theta-TaN in P-6m2, +0.5% biaxial strain in the (0001) plane by DFT (PBEsol) -> lowest optical phonon at the zone centre (negative if imaginary) 526.6 cm⁻¹
WS₂, ultrathin sheet by HSE06@PBE -> ionization potential 5.90 eV
ZrPtSi₂ in Pmn2₁, No. 31, under biaxial strain of +3% in the (001) plane by MACE-MPA-0 (machine-learned potential) -> volume 16.2 Å³ per atom
Co₃Ni₄Cu₃ in P3m1, No. 156, under biaxial strain of -3% in the (0001) plane by AM05 -> net moment 0.64 μB per atom
GeSe, ultrathin sheet by PW91 -> ionization potential 4.61 eV
Mg₅CdO₆ in Cm, No. 8 by r2SCAN+D3(BJ)-ATM (remark: doubtful: it includes the strain energy of another functional's geometry) -> energy of formation -2.61 eV per atom
Ga₂Al₃BN₆ in P3m1, No. 156 by DFT (LDA) -> calculated band gap 2.84 eV
HfTaC2 in R-3m by DFT (PBE) -> volume 11.8 Å³ per atom
1T-TiTe₂ by PBE+D3(BJ) -> volume 25.1 Å³ per atom [experimental value: volume = 26.76 Å³/atom (diffraction)]
ReMn₂Cu₃Al₆ in C2/m, No. 12 by PET-OMat-S (machine-learned potential) -> energy of formation -0.22 eV per atom
SiO₂ in P6₂22, No. 180 by DFT (r2SCAN) -> lattice constant a 5.062 Å, lattice constant c 5.544 Å, density 2.433 g/cm³, mean distance to the nearest neighbour 1.609 Å, shortest distance from Si to another atom 1.609 Å [experimental value: a = 5.01, c = 5.47 Å (β-quartz), density = 2.533 g/cm³ (β-quartz)]
HfZr₂NbO₈ in Pmm2, No. 25, +2% (001) biaxial strain, out-of-plane dimension fixed by DFT (PBEsol) (remark: doubtful) -> density of states within about 0.4 eV of the Fermi level 0.251 states/eV per atom
PdAu₂In₃ in R3m, No. 160, at 2 GPa by DFT (PBE) -> volume 22.4 Å³ per atom
Sb2SSeTe in R3m, -0.75% biaxial strain in the (0001) plane by PBE0@PBE -> calculated smallest direct gap 1.155 eV
GaBAsSb in R3m by DFT (PBE) -> energy of formation 0.21 eV per atom
Ni by LDA+SOC -> density of states within about 0.2 eV of the Fermi level 1.767 states/eV per atom, mean Fermi velocity 2.703 10⁵ m/s, largest spin moment on one atom 0.669 μB [experimental value: ordered moment = 0.6 μB (for Ni, reduced to saturation at 0 K)]
SbFeO₂F₂ in C2/c, No. 15 by DFT (r2SCAN) -> largest spin moment on one atom 4.162 μB
PbGe₂SiO₈ in Cmmm, No. 65 by HSE06@PBE -> calculated band gap 2.50 eV
ordered Sc₀.₅In₀.₂₅Al₀.₂₅N in P2/m, No. 10 by DFT (PBE) (remark: doubtful) -> hole mass (harmonic mean over directions) 0.462 m_e
LuTaP2Cl2 in R-3m, at 6 GPa by DFT (PBE) -> volume 18.5 Å³ per atom
Cu₃Sn in Pmmn, No. 59 by PBE+D3(BJ) -> density of states within about 0.2 eV of the Fermi level 0.279 states/eV per atom
Fe₅Co₂ in Fmmm, No. 69, under biaxial strain of +2.4% in the (001) plane by DFT (PBEsol) (remark: doubtful) -> density of states within about 0.2 eV of the Fermi level 0.785 states/eV per atom, energy relative to the unstrained cell 12.53 meV/atom
Fe₃TeO₆ in R3, No. 146 by DFT (PBE) -> density 5.720 g/cm³, mean distance to the nearest neighbour 2.008 Å, lattice constant a 5.294 Å, lattice constant c 14.03 Å, mean distance from the Fe site to its 6 nearest neighbours 2.091 Å
ZnS in P63mc, -1.6% biaxial strain in the (0001) plane by DFT (r2SCAN) -> calculated band gap 2.76 eV [experimental value: unstrained ZnS (sphalerite, F-43m): band gap = 3.6 eV (at Γ)]